Compound; Space group; Method; V/N [Å³/atom]; measured
Sn₃Pt₂NiMg₃; I-4m2, No. 119; r2SCAN; 20.1; -
ThLi₂N₂; P-3m1, No. 164; r2SCAN; 13.0; ThLi2N2 (P-3): volume 13.11 Å³/atom (diffraction)
zirconyl sulphate; Cmc2₁, No. 36; r2SCAN+D4; 16.1; -
Ga₂ZnSiN₄; I-42m, No. 121; HSE06; 10.8; -